DFT results

PBEsol predicts that SrBiFeNbO<sub>6</sub> in R3 (-2.25% biaxial strain in the (0001) plane) has a V/N of 12.5 Å3/atom. rev-vdW-DF2 predicts that monogermane in P2<sub>1</sub>2<sub>1</sub>2<sub>1</sub> has a strong-absorption onset (α = 10 μm⁻¹) of 6.240 eV, a 589 nm reflectivity of 7.013 %, a 589 nm refractive index of 1.720, an imaginary part of the refractive index at 589 nm of 0.000, a 193 nm refractive index of 2.875 and an imaginary part of the refractive index at 193 nm of 0.304. PET-OMat-S (machine-learned potential) gives ditantalum boride in I4/mcm (+3% uniaxial strain along [100]) a V/N of 14.0 Å3/atom. As measured, unstrained Ta2B (I4/mcm) has a volume of 13.56 Å³/atom (diffraction). r2SCAN+SOC gives Cs<sub>2</sub>Ca<sub>2</sub>H<sub>2</sub>Cl<sub>3</sub>F in Cmme a total-energy difference E − E(ordered Fmmm) of -2.646 meV per atom. MS-B86bl predicts that BaSrScTiO6 in F-43m has a V/N of 13.7 Å3/atom. vdW-DF-C09 gives TiPt2Al4 in R-3m (remark: doubtful: it includes the strain energy of another functional's geometry) a formation energy of -0.80 eV atom⁻¹. PBEsol predicts that Hf<sub>3</sub>NbMn<sub>4</sub> in Pmmm (on the lattice of Ti3NbMn4) has a calculated energy gap of 0.00 eV. r²SCAN gives LiAuZn<sub>2</sub>Ge in I4mm a formation energy of -0.18 eV atom⁻¹. BEEF-vdW predicts that ordered Ta<sub>0.5</sub>Nb<sub>0.5</sub>Pd<sub>2</sub> in Cmmm (+1% biaxial strain in the (001) plane) has a density of states within about 0.2 eV of the Fermi energy of 0.704 states/eV per atom. HSE06+D3 predicts that ordered Zr<sub>0.25</sub>Ti<sub>0.75</sub>Se<sub>3</sub> in Cm (+0.5% uniaxial strain along [100]) has a largest Zr–ligand distance in the first coordination shell of 2.881 Å and a mean strain normal to the load axis of -0.085 %. TM predicts that LaIrSi<sub>2</sub> in Cmcm (remark: doubtful: it includes the strain energy of another functional's geometry) has a formation energy of -0.99 eV atom⁻¹. r²SCAN gives BaGa<sub>4</sub>O<sub>7</sub> in Pmn2<sub>1</sub> a lattice parameter a of 13.14 Å, a b-axis length of 5.242 Å, a c-axis length of 4.983 Å, a mass density of 5.112 g/cm^3 and an average nearest-neighbour interatomic distance of 1.897 Å. HSE06 gives Pb<sub>2</sub>SeBr<sub>2</sub> in R-3m (-2.4% uniaxial strain along [1-100]) a calculated energy gap of 2.03 eV. r²SCAN predicts that ordered Cd<sub>0.125</sub>Hg<sub>0.375</sub>Zn<sub>0.5</sub>Te in P3m1 has a Debye temperature derived from elastic moduli of 174.3 K. HSE06 gives SnGe<sub>4</sub>Si<sub>7</sub> in P3m1 (+1.5% biaxial strain in the (0001) plane) a calculated smallest direct gap of 0.552 eV. LDA predicts that In<sub>8</sub>Al in I4/mmm (remark: doubtful) has a density of states within about 0.2 eV of the Fermi energy of 0.469 states/eV per atom.